{"compound": "O8 Sn5", "space_group": "P21/c, no. 14", "method": "r2SCAN+rVV10", "bulk modulus K [GPa]": 63}
{"compound": "C4 N1 Ti4 W1", "space_group": "C2/m, no. 12", "system": "(101) face", "method": "r2SCAN", "surface energy per unit area [J/m^2]": 1.63}
{"compound": "tetragonal Ta", "space_group": "P42/mnm, no. 136", "system": "(201) face", "method": "r2SCAN", "work function Φ [eV]": 3.95, "observed": "Ta (Im-3m): work function 4.12 eV (mean of several measurements)"}
{"compound": "Pd1 Y2", "space_group": "Pnma, no. 62", "system": "(112) face", "method": "PBEsol", "surface energy per unit area [J/m^2]": 1.17}
{"compound": "Mn1 O3 Ra2", "space_group": "Pnma, no. 62", "system": "(210) face", "method": "r2SCAN", "remark": "on (210), with the saddle 0.03 eV below the gas", "H2 dissociation barrier starting from the gas-phase molecule at the r2SCAN level [eV]": 0}
{"compound": "Be1 O9 Si4", "space_group": "C2, no. 5", "method": "a search for surface states (r2SCAN)", "theoretical intrusion of empty surface bands into the bulk gap [eV]": 0.43, "theoretical extension of filled surface states into the gap from the valence band edge [eV]": 0.00, "theoretical portion of the bandgap spanned by surface states [eV]": 0.43}
{"compound": "HfON", "space_group": "P-3m1", "method": "r2SCAN", "magnetization M [μB per atom]": 0.00}
{"compound": "half-Heusler TiPdGe", "system": "hydrogen interstitial (H_i)", "method": "the study of a defect (r2SCAN, against HSE06's band edges)", "defect formation energy at mid-gap under the most favorable growth conditions [eV]": 1.62, "defect formation energy of interstitial hydrogen in the +1 charge state for EF at the top of the valence band [eV]": 1.14}
{"compound": "Cl10 Pt1 Y6", "space_group": "P-1, no. 2", "method": "r2SCAN+rVV10", "volume per atom [Å3/atom]": 27.3}
{"compound": "Ba2MgIr2", "space_group": "Immm", "method": "r2SCAN+rVV10", "remark": "the magnetic order is undecided", "magnetization M [μB per atom]": 0.00}
{"compound": "Bi3 Ge1 Mo1 O12 V1", "space_group": "Fdd2, no. 43", "method": "r2SCAN", "bulk modulus K [GPa]": 93}
{"compound": "Na15 O20 W4", "space_group": "P-1, no. 2", "method": "r2SCAN+U", "volume per atom [Å3/atom]": 12.3}
{"compound": "Cu24 Dy4 Na3 O32 Pd1", "space_group": "Cm, no. 8", "method": "r2SCAN+U", "volume per atom [Å3/atom]": 10.8}
{"compound": "Al17 Pt9 Zn1", "space_group": "I-4m2, no. 119", "method": "r2SCAN", "heat of formation [eV atom⁻¹]": -0.93}
{"compound": "Bi1 Ca4 I5", "space_group": "C2/m, no. 12", "method": "a fit to the RPA's screening (on r2SCAN's bands)", "screening parameter μ [Å⁻¹]": 1.14}
{"compound": "Cr1 Fe1 O5 P1", "space_group": "Pnnm, no. 58", "method": "r2SCAN+U", "volume per atom [Å3/atom]": 12.2}
{"compound": "Be16 Cu4 Ge1 Pt3", "space_group": "P-43m, no. 215", "method": "r2SCAN", "calculated density [g/cm^3]": 7.74, "formation energy with respect to competing phases [meV per atom]": 49, "energy of cohesion [eV atom⁻¹]": 4.38, "total density of states (TDOS) at EF [per eV per atom]": 0.13}
{"compound": "K4La10Te11", "space_group": "P-3m1", "system": "no spin", "method": "r2SCAN+rVV10", "heat of formation [eV atom⁻¹]": -1.60}
{"compound": "orthorhombic YVO3", "method": "HSE06", "volume per atom [Å3/atom]": 11.2, "observed": "volume 11.14 Å³/atom (diffraction)"}
{"compound": "Ho1 Os4 Sc1", "space_group": "P63mc, no. 186", "system": "(10-13) face", "method": "r2SCAN", "surface energy per unit area [J/m^2]": 2.43}
{"compound": "Al4BiSb3", "space_group": "I-42m", "method": "r2SCAN", "volume per atom [Å3/atom]": 30.1}
{"compound": "C2 Pa1 Ta1", "space_group": "Pnma, no. 62", "method": "r2SCAN", "elastic shear modulus [GPa]": 154, "Young's modulus [GPa]": 385}
{"compound": "Hf1 N3 Zr2", "space_group": "P-3m1, no. 164", "method": "r2SCAN", "volume per atom [Å3/atom]": 11.9}
{"compound": "F6 Hf1 Mg1", "space_group": "Fm-3m, no. 225", "method": "HSEsol", "theoretical min. direct gap [eV]": 9.79, "calculated density [g/cm^3]": 4.24, "formation energy with respect to competing phases [meV per atom]": -22}